When trigonal As1 B3 P1 Sb1 in P3m1 is calculated with PBEsol, the directionally averaged long-wavelength refractive index is 3.217.

When tetragonal Al1 Cu1 Ni2 in P4/mmm is calculated with r2SCAN-L (remark: doubtful), the mean magnitude of the group velocity on the Fermi surface is 4.279 10⁵ m/s.

We ran PBEsol on monoclinic Cd1 Cu2 Ge1 Se1 Te3 in Cm (ε_biax = -1.5% in the (001) plane) and found that its atomic volume is 26 Å³ per atom.

When 2H delafossite silver aluminium oxide ((11-20) in-plane biaxial strain of +1.5%, no out-of-plane cell relaxation) is calculated with r2SCAN+D3(BJ), the static dielectric constant ε_0 is 10.

Experimentally, NiAl3 (ε, Pnma) has a density of 3.95 g/cm³. When triclinic nickel trialuminide in P-1 is calculated with PBEsol, the unit-cell edge length a is 2.767 Å, the cell length b is 4.609 Å, the unit cell dimension c is 4.681 Å, the volumetric mass density is 4.168 g/cm3, the nearest-neighbor distance averaged over all atoms is 2.557 Å and the mean Ni–neighbor distance (12 nearest neighbors) is 2.675 Å.

We ran BEEF-vdW on rhombohedral ordered Mg0.5Cd0.5Se0.5Te0.5 in R3m (constrained to the MgZnSeTe lattice) and found that its calculated band gap is 1.2 eV.

We ran PBEsol on monoclinic Ba1 In2 Se1 Te3 in C2 and found that its one-third of the trace of the high-frequency dielectric tensor is 8.844 and its directionally averaged long-wavelength refractive index is 2.974.

When L10 titanium monoaluminide is calculated with r²SCAN, the elastic Debye temperature θ_D is 584.2 K.

When Sc2SiGeO7 in Cm (-2.25% biaxial strain in the (001) plane, other dimensions held) is calculated with MN12-SX, the calculated band gap is 6.9 eV.

We ran PET-OMat-S (machine-learned potential) on In5AlN4As2 in P3m1 and found that its heat of formation is 0.1 eV atom⁻¹.

We ran rVV10 on hexagonal ordered In0.25Al0.75Se in P6_3mc and found that its bulk elastic modulus is 30 GPa.

When orthorhombic Ag1 Na2 Rb1 S2 in Pnnm is calculated with r²SCAN, the atomic volume is 28 Å³ per atom.

We ran GFN1-xTB (tight binding) on monoclinic zirconium triselenide in P2_1/m (+2% uniaxial deformation along [010]) and found that its ΔE vs. the undeformed cell is 2.371 meV per atom and its uniaxial stress (tension positive) is 1.789 GPa.

When monoclinic Ge2 Pb2 Si1 in Cm is calculated with r²SCAN, the mean density of states in a window of roughly ±0.2 eV centred on E_F is 0.143 states/eV per atom, the G_VRH is 25.68 GPa, the isotropic Young's modulus in the Voigt–Reuss–Hill (VRH) scheme is 65.45 GPa, the VRH Poisson's ratio is 0.274, the polycrystalline P-wave velocity is 3.489 km/s and the polycrystalline transverse sound velocity is 1.946 km/s.

We ran HSE06 on orthorhombic In1 O4 Sc1 Zr2 in Cmmm and found that its atomic volume is 13 Å³ per atom.

When tetragonal Ni1 Pd1 Sn1 in P4_2/mmc is calculated with AM05, the calculated band gap is 0.0 eV.

We ran PBEsol on tetragonal Hf3 Mo2 Pd1 in P4/mmm and found that its bulk resistivity at room temperature is 25 micro-ohm cm.

We ran r²SCAN on monoclinic ordered Zr0.5Ti0.5VN in Pm and found that its heat of formation is -1.2 eV atom⁻¹.

When cubic Pb5 Rh4 Sn3 in P-43m (-1.2% uniaxial deformation along [110]) is calculated with SevenNet-l3i5 (machine-learned potential), the ΔE vs. the undeformed cell is 0.383 meV per atom and the uniaxial stress (tension positive) is -0.430 GPa.

When tetragonal Hg2 In2 Sr1 in I4/mmm is calculated with PBEsol, the mean density of states in a window of roughly ±0.2 eV centred on E_F is 0.367 states/eV per atom.

We ran r2SCAN+D3(BJ) on monoclinic Ag1 C1 N1 O1 in P2_1/m (-4.5% uniaxial deformation along [100]) and found that its ΔE vs. the undeformed cell is 2.934 meV per atom and its uniaxial stress (tension positive) is -1.605 GPa.

We ran r²SCAN on tetragonal Al1 La1 Li2 O4 in I-42m (ε_biax = +1.6% in the (110) plane) and found that its atomic volume is 11 Å³ per atom.

Experimentally, unstrained ScCuO2 (3-layer polytype, R-3m) has an optical gap of 3.88 eV (powder, UV-vis absorption spectra). When delafossite ScCuO2 in R-3m (+0.5% biaxial strain in the (11-20) plane) is calculated with HSE06, the calculated lowest direct bandgap is 3.689 eV, the ΔE vs. the undeformed cell is 0.675 meV per atom and the mean in-plane normal stress in the tension-positive convention is 1.682 GPa.

We ran r2SCAN+SOC on tetragonal Cu2 Pt3 W1 in P4/mmm and found that its heat of formation is -0.2 eV atom⁻¹.

When orthorhombic C1 La2 P3 in Imm2 (constrained to the La2B3C lattice) is calculated with optB88-vdW, the mean density of states in a window of roughly ±0.2 eV centred on E_F is 0.411 states/eV per atom.

When cubic Ag1 As1 Cl6 Fr2 in Fm-3m (ε_biax = +2.4% in the (001) plane) is calculated with r2SCAN+rVV10, the atomic volume is 29 Å³ per atom.

When tetragonal Mg2 Pt1 Si2 in P4/mbm is calculated with mBEEF, the mean density of states in a window of roughly ±0.2 eV centred on E_F is 0.255 states/eV per atom.

When rhombohedral As2 Se1 Te2 in R-3m is calculated with MGGAC (remark: doubtful), the directional harmonic mean hole mass ⟨1/m_h*⟩⁻¹ is 0.262 m0.

When tetragonal Ba2 Be1 N2 in I4/mmm is calculated with AM05, the atomic volume is 20 Å³ per atom.

When AgAlSnTe4 in I-4 is calculated with r²SCAN (remark: doubtful), the static dielectric constant ε_0 is 12.

We ran SevenNet-l3i5+D3(BJ) (machine-learned potential) on SeAs2O6F2 in P-3 and found that its atomic volume is 15 Å³ per atom.

When monoclinic ordered ZnMnS1.5Te0.5 in Pm is calculated with HSEsol, the calculated band gap is 0.9 eV.